Simulation summary

With r²SCAN+D4+SOC, we obtain for orthorhombic silver sesquioxide (space group Fdd2) (under uniaxial strain of +1.5% in the [001] direction) a calculated smallest direct gap of 0.905 eV.
With BLYP, we obtain for tetragonal AlB3N4 (space group P-4m2) a calculated smallest direct gap of 3.868 eV.
Calculations on monoclinic Sr2Ca2Cd2P2BiSb (space group Cm) (cell parameters taken from Sr2Ca2Mg2P2BiSb) with r2SCAN meta-GGA yield a calculated smallest direct gap of 0.716 eV.
Calculations on rhombohedral MgPb3SnSe5 (space group R3m) with HSE06 hybrid DFT yield a calculated smallest direct gap of 0.596 eV and a hole mass (harmonic mean over directions) of 0.145 m_e.
Calculations on beta-cristobalite silicon(IV) oxide (space group I-42d) with GGA-PBEsol yield a calculated smallest direct gap of 5.779 eV. In experiments on SiO2 (P42/mnm), the optical gap is 8.75 eV (single crystal, 290 K, optical absorption threshold).
With r2SCAN meta-GGA, we obtain for monoclinic ordered Cd0.2Mg0.6Zn0.2S0.4Te0.6 (space group Cm) (-0.8% isotropic strain within the (001) plane) a calculated smallest direct gap of 1.798 eV.
With DFT-LDA, we obtain for trigonal CsK2F3 (space group P-3m1) a calculated smallest direct gap of 5.504 eV.
Calculations on tetragonal LiSbAs2 (space group I-42d) with GGA-PBEsol yield a calculated smallest direct gap of 0.628 eV.
With HSE06 hybrid DFT, we obtain for orthorhombic Li2AgCl3 (space group Immm) a calculated smallest direct gap of 4.527 eV.
With r²SCAN+rVV10, we obtain for zinc-blende cadmium(II) telluride ([110]–[001] shear strain: +2.25%) a calculated smallest direct gap of 1.101 eV. In experiments on unstrained CdTe (sphalerite, F-43m), the band gap is 1.5 eV (at Γ).
With DFT-LDA, we obtain for PtPbF6 (space group R-3) (on the lattice of PdPbF6) a calculated smallest direct gap of 2.381 eV.
Calculations on orthorhombic ordered In0.2Ga0.4Al0.4As (space group Imm2) with r²SCAN+D3(BJ)-ATM yield a calculated smallest direct gap of 1.252 eV.
Calculations on monoclinic AlB3P4 (space group Cm) (+1.6% isotropic strain within the (010) plane) with HSE06 hybrid DFT yield a calculated smallest direct gap of 1.478 eV.
Calculations on tetragonal RbO4Cl (space group I-42m) (cell parameters taken from KO4Cl) with DD-PBE0 yield a calculated smallest direct gap of 11.08 eV.
With HSE06 hybrid DFT, we obtain for rhombohedral Ga5Al2P3Sb4 (space group R3m) (under 6 GPa pressure) a calculated smallest direct gap of 0.283 eV.
Calculations on trigonal ordered Mg0.5Hg0.5S0.25Se0.75 (space group P3m1) (-3% isotropic strain within the (10-10) plane) with HSE06 hybrid DFT yield a calculated smallest direct gap of 0.893 eV, an energy relative to the unstrained cell of 11.14 meV/atom and a mean in-plane stress, positive in tension of -2.191 GPa.